Calculated properties

formula & space group & case & method & remark & result & measured \\
\hline
ZrTa5C6 & C2/m & dilute Br solute & r2SCAN & - & E$_{sol}$(Br_C) 4.41 eV; heat of solution of bromine on the carbon sublattice at the solubility limit 6.05 eV; ΔV per Br-for-C substitution 16.1 Å3 & - \\
wolframite-type gallium tantalate & P2/c, No. 13 & - & r2SCAN & - & shear modulus G 95 GPa; Young's modulus of elasticity 250 GPa & - \\
cubic silicon dioxide (SiO$_2$) & Fd$\bar{3}$m, No. 227 & - & r2SCAN & - & separation between the STH level and the top of the valence band 1.81 eV; hole self-trapping energy 0.56 eV & - \\
cubic Ni$_3$ZnC(100) slab & Pm$\bar{3}$m, No. 221 & ISPIN = 1 & r2SCAN & - & surface energy per unit area 1.67 J m-2 & - \\
tetragonal dizirconium silicide (Zr$_2$Si) & I4/mcm, No. 140 & (332)-oriented surface & r2SCAN+rVV10 & - & surface energy per unit area 2.36 J m-2 & - \\
tetragonal Ca$_3$Mn$_2$O$_7$ & - & - & r2SCAN & - & maximum atomic magnetic moment μ$_{max}$ 2.36 μB; magnetic polarization J 0.00 T; lowest energy among non-FM spin configurations, referenced to FM -89 meV per magnetic atom & - \\
CaTiSiO5 & C2/c & - & HSE06 & - & calculated minimum direct band gap 4.78 eV & - \\
orthorhombic NdMg$_4$Ga$_2$ & Cmmm, No. 65 & - & r2SCAN & - & bulk modulus 53 GPa & - \\
tetragonal Cd$_4$BeS$_5$ & I$\bar{4}$, No. 82 & - & a hybrid's calculation of manganese's light (HSE06 ΔSCF on r2SCAN+U's structure, scaled to measurement) & - & E$_{em}$(Mn²⁺) 2.132 eV & - \\
rhombohedral Ti$_2$ZnN & R$\bar{3}$m, No. 166 & - & r2SCAN & - & shear modulus G 89 GPa; Young's modulus of elasticity 223 GPa & - \\
trigonal CaRu$_2$O$_6$ & P$\bar{3}$1m, No. 162 & - & r2SCAN & - & maximum atomic magnetic moment μ$_{max}$ 1.43 μB; magnetic polarization J 0.00 T; lowest energy among non-FM spin configurations, referenced to FM -159 meV per magnetic atom & - \\
cubic Sc$_3$Al$_5$O$_{12}$ & Ia$\bar{3}$d, No. 230 & - & HSE06 & - & calculated energy band gap 5.84 eV & - \\
trigonal Zn$_{35}$CrO$_{36}$ & P3m1, No. 156 & - & r2SCAN & - & density 5.67 g/cc; formation energy ΔE$_{cp}$ relative to the most competing phases 28 meV/atom; crystal binding energy relative to isolated atoms 3.81 eV per atom; DOS(E$_F$) 0.06 per eV per atom & - \\
trigonal Hg$_2$CdSe$_2$S & P3m1, No. 156 & - & HSE06 & - & calculated minimum direct band gap 0.35 eV; calculated band gap with SOC 0.23 eV & - \\
tetragonal TlInTe2 & I4/mcm & - & HSE06 & - & calculated energy band gap 0.94 eV & band gap = 0.86 eV (indirect) \\
orthorhombic CaSn(100) slab & Cmcm, No. 63 & - & r2SCAN & - & E$_{ads}$(H) from r2SCAN -0.91 eV & - \\
monoclinic Mg$_2$CdZn$_2$S$_5$ & Cm, No. 8 & - & the study of doping limits (r2SCAN+rVV10, against HSE06's band edges) & - & p-type pinning energy relative to the VBM 0.14 eV; n-type pinning energy below the CBM 0.20 eV; max(n-type doping limit below CBM, p-type doping limit above VBM) 0.20 eV & - \\
monoclinic Cu$_2$ZnSnTeSe$_3$ & Cm, No. 8 & - & r2SCAN+rVV10 & - & equilibrium crystal shape (ECS) elongation 1.025; ECS flatness 1.14; percentage of total facet area from the dominant form in the equilibrium morphology 18 %; mean surface energy of the equilibrium morphology 0.53 J m-2; formation energy ΔE$_f$ for a 5 nm crystallite -0.293 eV per atom; ECS sphericity 0.95 & - \\
orthorhombic UPt(010) slab & Cmcm, No. 63 & - & r2SCAN & - & surface energy per unit area 1.10 J m-2 & - \\
Gd2AgSi3 & Imm2 & - & r2SCAN+rVV10 & - & density 7.00 g/cc; formation energy ΔE$_{cp}$ relative to the most competing phases -13 meV/atom; crystal binding energy relative to isolated atoms 5.03 eV per atom; DOS(E$_F$) 0.37 per eV per atom & - \\
rhombohedral Sr$_8$Ca$_{18}$MgO$_{27}$ & R$\bar{3}$m, No. 166 & - & r2SCAN & - & magnetization M 0.00 μ_B/atom & - \\
orthorhombic BeGeN$_2$(110) slab & Pna2$_1$, No. 33 & - & r2SCAN & may be polar & surface energy per unit area 2.24 J m-2 & - \\
tetragonal LiCu$_2$PSe$_4$ & I$\bar{4}$2m, No. 121 & - & r2SCAN+rVV10 & - & heat of formation -0.43 eV per atom & - \\
rhombohedral Na$_2$Pb$_3$S$_4$ & R$\bar{3}$m, No. 166 & - & HSE06 with spin-orbit coupling & - & HSE06 direct–fundamental gap difference including SOC 0.00 eV & - \\
cubic SnGe(110) slab & F$\bar{4}$3m, No. 216 & - & RPBE & - & WF 4.34 eV & - \\
tetragonal ZrCoGa$_2$(110) slab & I4mm, No. 107 & - & RPBE & on (110), next to Co, Ga and Zr & RPBE activation energy for N$_2$ dissociation from the gas phase 1.07 eV; dissociation barrier of adsorbed N$_2$ (RPBE) 1.59 eV; RPBE transition-state energy for N$_2$ dissociation 1.07 eV; DFT-RPBE energy of side-by-side N$_2$ dissociation products -0.45 eV & - \\
Pd$_{2}$ErSi$_{2}$ & I4/mmm & - & r2SCAN & - & heat of formation -0.96 eV per atom & - \\
orthorhombic Ca$_2$Pd$_2$Cd & Immm, No. 71 & - & r2SCAN & - & bulk modulus 65 GPa & - \\
monoclinic Cu$_8$Sn$_3$VSe$_4$S$_8$ & Cm, No. 8 & - & r2SCAN & - & density 5.02 g/cc; formation energy ΔE$_{cp}$ relative to the most competing phases 67 meV/atom; crystal binding energy relative to isolated atoms 3.74 eV per atom; DOS(E$_F$) 0.18 per eV per atom & - \\
ScPdSn & P-62c & - & r2SCAN & - & heat of formation -0.88 eV per atom & - \\
orthorhombic Cu$_2$SiTe$_2$Se & Cmc2$_1$, No. 36 & - & HSE06 with spin-orbit coupling where it matters, averaged at 300 K, over all directions & - & avg. m$_h$* at the HSE06 level 0.72 m_0 & - \\
triclinic Sr$_4$Sn$_{11}$NbO$_{16}$ & P1, No. 1 & - & r2SCAN & - & magnetization M 0.00 μ_B/atom & - \\